Calculated properties

At the PBE level, C15 V2Ta shows a density ρ of 10.36 g/cm^3, a cohesive energy per atom of 6.41 eV atom⁻¹ and a N(EF) of 1.80 per eV per atom.
At the r²SCAN+rVV10 level, Rh2MnSe4 [Fd-3m] shows a volume of 20.5 Å3/atom.
At the r2SCAN level, ThPtAsN [P4/nmm] (no spin) shows a volume of 18.5 Å3/atom.
According to PBE, Cs2O [Fm-3m] has a density ρ of 4.85 g/cm^3, a ΔE vs. competing phases of 107 meV per atom and a cohesive energy per atom of 2.39 eV atom⁻¹. Measurements on Cs2O (R-3m) find a density of 4.65 g/cm³ and a cohesive energy of 2.5 eV per atom.
According to HSE06, ZnDyRbTe3 [Cmcm] (remark: 4f levels left out) has a calculated smallest direct gap of 2.10 eV.
At the G0W0@r²SCAN level, La2SeS2 [Pnma] (start: r²SCAN) shows a smallest vertical quasi-particle gap at the G₀W₀ level with an r²SCAN reference of 1.71 eV.
According to the learned potential PET-MAD (on structures that it relaxed and DFT didn't), LiOH [P4/nmm] (ion: Li, by: vacancy) has a lithium vacancy migration energy Em (machine-learning interatomic potential) of 0.37 eV and an Em(V_Li) for 3D percolation (MLIP) of 0.39 eV.
At the r2SCAN level, CsNa4Au [I4/mcm] shows a density ρ of 2.67 g/cm^3, a ΔE vs. competing phases of 39 meV per atom, a cohesive energy per atom of 1.50 eV atom⁻¹ and a N(EF) of 0.34 per eV per atom.
According to r²SCANh, AlSbTe [Cmc2_1] has a magnetic moment of 0.00 μB per atom.
At the HSE06 with spin-orbit coupling level, hexagonal Ge2Sb2Te5 [P-3m1] shows a HSE06 direct–fundamental gap difference including SOC of 0.00 eV and a HSE06 band gap reduction due to spin-orbit coupling of 0.29 eV.
At the r2SCAN level, Zn5Ni3Co2 [P4mm] shows a calculated band gap of 0.00 eV.
According to r2SCAN, TaKS3 [Cmc2_1] has a volume of 25.6 Å3/atom.
At the PBE level, LuLaO3 [R-3c] shows a volume of 15.1 Å3/atom.
According to PBE, TiV2Mn [F-43m] has a volume of 13.3 Å3/atom.
At the r2SCAN level, Ti3ScCN3 [Pm-3m] shows a magnetic moment of 0.00 μB per atom.
According to r2SCAN, AlMo4VC4 [P3m1] has a magnetic moment of 0.00 μB per atom.
At the r²SCAN+rVV10 level, BeLiN [P2_1/c] shows a volume of 8.3 Å3/atom. In experiments on it, the volume is 8.58 Å³/atom (diffraction).
At the PBEsol+DMFT at 600 K with a fixed double counting, paramagnetic level, FeMn4Ge [I4_1/amd] (double counting: fixed, kelvin: 600) shows an energy gap from paramagnetic DMFT of 0.0 eV, a largest long-lived local moment along one axis in paramagnetic DMFT of 2.9 μ_B and a largest single-axis instantaneous local moment from dynamical mean-field theory of 3.23 μ_B.
At the PBE level, SrGa2SiSe6 [P1] shows a volume of 27.6 Å3/atom.
At the r²SCAN+U+rVV10 level, MnO3H3 [Cc] shows an enthalpy of formation of -1.41 eV atom⁻¹. When MnO3H3 (amorphous) is measured, the formation enthalpy is -212.2 kcal/mol (298 K).
At the PBE level, AuSrLiGe [F-43m] shows a volume of 21.4 Å3/atom.
At the a learned potential, which relaxed it where DFT didn't level, Hf9Re2Hg3 [P63/mmc] shows a volume V from ML-potential-only geometry optimization of 20.67 Å3/atom, a formation energy after relaxation with a machine-learned potential only of -0.010 eV atom⁻¹ and an energy relative to competing phases after MLIP-only relaxation of 250 meV per atom.
According to HSE06, CaYO4N [Cmm2] has a ΔE vs. competing phases of 134 meV per atom.
According to PBE, BiAuCa2 [P4/mmm] has a density ρ of 7.34 g/cm^3, a ΔE vs. competing phases of 58 meV per atom, a cohesive energy per atom of 3.13 eV atom⁻¹ and a N(EF) of 0.42 per eV per atom.